DFT results

[r2SCAN meta-GGA] Au2Bi in P63/mmc: V/N = 21.9 Å^3/atom; vs experiment: Au2Bi (Fd-3m): volume 20.87 Å³/atom (diffraction)
[DFT-LDA] SrSc2PbO6 in P4/mmm, tetragonal, P = 2 GPa: V/N = 13.0 Å^3/atom